| Formula | Space group | Case | Method | Atomic volume [Å³ per atom] | measured |
|---|---|---|---|---|---|
| PtGeSi | F-43m, #216 | - | r2SCAN meta-GGA | 16.9 | - |
| ordered Sn0.2Ge0.8Se0.8Te0.2 | R3m, #160 | biaxially strained by -0.75% in the (0001) plane | DFT-LDA | 23.1 | - |
| InAgMgTe3 | Cm, #8 | - | r2SCAN meta-GGA | 34.1 | - |
| AlB3P4 | R3m, #160 | - | SevenNet-0 (machine-learned potential) | 13.5 | - |
| CaGaN | P42/mmc | - | r²SCAN+SOC | 16.8 | CaGaN (P4/nmm): volume = 16.05 Å³/atom (diffraction) |
| KRb2Br3 | P-3m1, #164 | - | PET-MAD-S 1.6 (machine-learned potential) | 39.8 | - |
| Mg4CuIr | P4/mmm, #123 | - | r2SCAN meta-GGA | 20.1 | - |
| NiPtCo2 | I4/mmm, #139 | biaxially strained by -1% in the (100) plane | PET-OMat-S (machine-learned potential) | 12.0 | - |
| PbZnO2 | Pnma | at 8 GPa | r2SCAN meta-GGA | 13.5 | - |
| InLuSe2 | R3m, #160 | - | N12 | 26.8 | - |
| GaInF4 | C2/c | - | r2SCAN meta-GGA | 14.2 | - |
| In2TaTi3 | P4/mmm, #123 | P = 10 GPa | HSE06 hybrid DFT | 17.2 | - |
| ordered FrAuSe0.75S0.25 | Imm2, #44 | P = 4.5 GPa | r2SCAN meta-GGA | 31.4 | - |
| LiAgIn2SeS3 | P1 | - | MACE-MPA-0+D3(BJ) (machine-learned potential) | 24.0 | - |
| WVGe2Si2 | C2/m, #12 | - | r²SCAN+D3(BJ)+SOC | 13.6 | - |
| VBiO4 | C2, #5 | - | PBEsol+U | 15.0 | VBiO4 (Pbcn): volume = 13.51 Å³/atom (diffraction) |